DFT results

Heusler GaVNi2 / revPBE+D3 / net magnetic moment μ: 0.00 μB/atom
hexagonal MnAs / PBE0 / spin moment per Mn atom: 4.19 μ_B / spin moment per As atom: 0.27 μ_B [experiment: ordered moment 3.4 μB (NiAs type, for Mn), ordered moment 0.23 μB (NiAs type, for As, magnitude only, polarized neutron diffraction)]
ICl [P21/c] / r2SCAN / a-axis lattice constant: 12.490 Å / lattice parameter b: 4.439 Å / length of lattice vector c: 11.850 Å / ∠(a, c): 114.63 deg
AlO2H [Pmn21] / LDA / elastic modulus C33: 414 GPa / elastic modulus C44: 202 GPa / elastic modulus C66: 144 GPa
Ta3N5 [Cmcm] / LDA / average volume per atom: 12.4 Å³ per atom [experiment: volume 12.82 Å³/atom (diffraction)]
orthorhombic FeTmO3 / LDA (remark: 4f moments left out) / net magnetic moment μ: 0.20 μB/atom
ErVO4 [I41/amd] / r2SCAN / average volume per atom: 12.9 Å³ per atom [experiment: volume 13.17 Å³/atom (diffraction)]
CeN [Fm-3m] / PBEsol / ΔEf: -1.56 eV atom⁻¹ [experiment: formation enthalpy -326.4 kJ/mol, or -1.6912 eV/atom (298 K)]